Simulation summary

With MACE-MPA-0 (machine-learned potential), we obtain for monoclinic FePdNi in C2/m a compression modulus of 178 GPa. Calculations on monoclinic wolframite-type CuWO4 in P2/c with PBEsol (remark: not the ground state) yield a compression modulus of 118 GPa. As measured, CuWO4 (P-1) has a bulk modulus of 139 GPa. With PET-MAD-S 1.6 (machine-learned potential), we obtain for tetragonal SrPbW₂O₈ in I4̄ a compression modulus of 74 GPa. Calculations on Y2InAlN4 in C2/m with PET-OMat-S+D3(BJ) (machine-learned potential) yield a compression modulus of 173 GPa. Calculations on tetragonal NbCo₃Al₂ in P4/mmm with PBEsol yield a compression modulus of 206 GPa. With PBEsol, we obtain for orthorhombic ordered MgS₀.₂Te₀.₈ in Imm2 a compression modulus of 39 GPa. With PET-OMAD-S+D3(BJ) (machine-learned potential), we obtain for triclinic PCl₂ in P1̄ a compression modulus of 11 GPa. With PET-OMAD-S (machine-learned potential), we obtain for CaAuAs in P-62m a compression modulus of 79 GPa. Calculations on rhombohedral Hg₃Zn₄S₃Te₄ in R3m with Stillinger-Weber (force field) yield a compression modulus of 70 GPa. With LDA, we obtain for orthorhombic zirconium orthogermanate in Cmmm a compression modulus of 239 GPa. Experimentally, ZrGeO4 (I41/a) has a bulk modulus of 238 GPa (high-pressure angle-dispersive powder X-ray diffraction). Calculations on hexagonal Cs₂Zn₂BiP in P6̄m2 with PBEsol yield a compression modulus of 28 GPa. With MACE-MPA-0 (machine-learned potential), we obtain for tetragonal CuVAl in I4mm a compression modulus of 149 GPa. Calculations on rhombohedral Al₂SiSe in R3̄m with HSE06 yield a compression modulus of 84 GPa. With HISS, we obtain for cubic ScMn₂ in Fd3̄m (remark: doubtful) a compression modulus of 32 GPa. Calculations on trigonal Ag₂InGaS₄ in P3̄m1 with SevenNet-0 (machine-learned potential) yield a compression modulus of 59 GPa. Calculations on monoclinic K₂PbHfSe₄ in P2/m with PBEsol yield a compression modulus of 38 GPa.